1. Li2MgGeS4 in P-42m: HSE06 computed minimum vertical gap between the valence and conduction bands 4.45 eV
2. K2SO3 in P-3m1: HSE06 computed minimum vertical gap between the valence and conduction bands 6.61 eV
3. AsIn₃SSe₂ in #160: HSE06+D3 computed minimum vertical gap between the valence and conduction bands 1.09 eV, ρ 5.63 g cm⁻³, energy relative to the most stable decomposition products 25 meV/atom
4. CdP₂SrZn in #11: r²SCAN computed minimum vertical gap between the valence and conduction bands 1.01 eV
5. LuCl3 in C2/m: HSE06 computed minimum vertical gap between the valence and conduction bands 6.27 eV
6. double perovskite strontium magnesium molybdate in #87: r²SCAN+U computed minimum vertical gap between the valence and conduction bands 2.65 eV; vs observed: band gap = 2.7 eV (powder, diffuse reflectance)
7. rutile GeO2 in P42/mnm: HSE06 computed minimum vertical gap between the valence and conduction bands 3.82 eV, ρ 6.25 g cm⁻³; vs observed: band gap = 4.68 eV (rutile, 10 K, optical absorption), density = 6.279 g/cm³ (rutile structure, 298 K)
8. Br₄KSb in #15: HSE06 computed minimum vertical gap between the valence and conduction bands 3.48 eV
9. Br₅LaSr in #9: r²SCAN computed minimum vertical gap between the valence and conduction bands 3.41 eV
10. Br₄Cu₂Zn in #111: HSE06 computed minimum vertical gap between the valence and conduction bands 2.79 eV
11. K₂O₁₂P₄Pb in #82: HSE06 computed minimum vertical gap between the valence and conduction bands 6.82 eV
12. KAuSnS4 in P-1: HSE06 computed minimum vertical gap between the valence and conduction bands 2.32 eV